rhombohedral ordered GaP0.2As0.8 in No. 160, Hg_Ga center (site 3 of 5), 1/15 substitution by PBE -> length of lattice vector a 4.039 Å, unit-cell edge length c 49.72 Å, average bond length at the dopant site (4 nearest neighbors) 2.592 Å, ΔV/V (per-atom volumes) 1.319 %
LaBi2FeO6 in R3 by PBEsol -> length of lattice vector a 5.909 Å, unit-cell edge length c 14.57 Å
rhombohedral Sb2Te3 in No. 166 by PBE+D3(BJ) -> length of lattice vector a 4.274 Å, unit-cell edge length c 29.82 Å, crystallographic density Dx 6.613 g/cm^3, mean distance to the closest neighbouring atom 3.035 Å, average interlayer spacing 9.941 Å [experiment: a = 4.267, c = 30.451 Å (Bi2Te3-type rhombohedral, 300 K, hexagonal setting, neutron powder diffraction), density 6.52 g/cm³]
cubic ordered InSb0.25As0.75 in No. 215 by PBE -> length of lattice vector a 6.306 Å
rhombohedral CrSiTe3 in No. 148 by PBE+D3(BJ) -> length of lattice vector a 6.743 Å, unit-cell edge length c 19.82 Å [experiment: a = 6.772, c = 20.671 Å (layered rhombohedral, hexagonal setting, powder XRD)]
tetragonal CoAl6 in No. 139, Au_Co center, 1/5 substitution by PBEsol -> length of lattice vector a 2.807 Å, unit-cell edge length c 26.75 Å, average bond length at the dopant site (8 nearest neighbors) 2.606 Å, ΔV/V (per-atom volumes) 1.883 %
monoclinic Bi3SbTe6 in No. 8 by PBE+D3(BJ) -> length of lattice vector a 7.549 Å, cell parameter along the b axis 4.359 Å, unit-cell edge length c 20.29 Å
Sn3S2Se4, Ga_Sn center (next to 3 S and 3 Se) in a sheet, 1/9 substitution by PBE -> length of lattice vector a 3.743 Å, cell parameter along the b axis 19.80 Å, thickness t measured between outermost atomic centres 3.279 Å, average bond length at the dopant site (6 nearest neighbors) 2.599 Å, per-atom area change ΔA/A0 -1.981 %
orthorhombic PtNi2Al3 in No. 65, Ga_Al center (14-fold site), doped with 16.7% gallium by PBEsol -> length of lattice vector a 4.134 Å, cell parameter along the b axis 12.38 Å, unit-cell edge length c 2.975 Å, average bond length at the dopant site (14 nearest neighbors) 2.717 Å, ΔV/V (per-atom volumes) 0.176 %
tetragonal Ge3C in No. 115, B_C center, 1/8 substitution by PBEsol -> length of lattice vector a 3.601 Å, unit-cell edge length c 10.47 Å, average bond length at the dopant site (4 nearest neighbors) 2.110 Å, ΔV/V (per-atom volumes) 0.638 %
orthorhombic NiFe in No. 51 by r²SCAN -> length of lattice vector a 4.160 Å, cell parameter along the b axis 2.501 Å, unit-cell edge length c 4.332 Å, crystallographic density Dx 8.439 g/cm^3, mean distance to the closest neighbouring atom 2.470 Å, minimum interatomic distance 2.470 Å [experiment: NiFe (tetrataenite, P4/mmm): density 8.28 g/cm³]
tetragonal TiNi6Al in No. 123 by PBE -> length of lattice vector a 3.599 Å, unit-cell edge length c 7.113 Å
tetragonal ordered W0.75Mo0.25O3 in No. 75, N_O center (site 4 of 6), doped with 8.33% nitrogen by PBE -> length of lattice vector a 5.354 Å, unit-cell edge length c 8.058 Å, mean nearest-neighbor distance dNN of the dopant site 1.790 Å, ΔV/V (per-atom volumes) 1.579 %
ordered GaTe0.5Se0.5, sheet by PBE -> length of lattice vector a 3.981 Å, mean distance to the closest neighbouring atom 2.536 Å, thickness t measured between outermost atomic centres 4.902 Å, average distance d_avg from Ga to the 4 nearest atoms 2.569 Å
SiSn in Pmm2 by PBEsol -> length of lattice vector a 4.212 Å, cell parameter along the b axis 4.248 Å, unit-cell edge length c 11.99 Å, crystallographic density Dx 4.544 g/cm^3, mean distance to the closest neighbouring atom 2.552 Å, smallest separation between two non-hydrogen atoms 2.437 Å
orthorhombic ZrGeTe4 in No. 36 by PBE -> length of lattice vector a 4.033 Å, cell parameter along the b axis 17.12 Å, unit-cell edge length c 11.12 Å, crystallographic density Dx 5.835 g/cm^3, mean distance to the closest neighbouring atom 2.767 Å, minimum interatomic distance 2.719 Å [experiment: a = 3.979, b = 15.93, c = 10.996 Å (150 K, diffraction, on the paper's own axes)]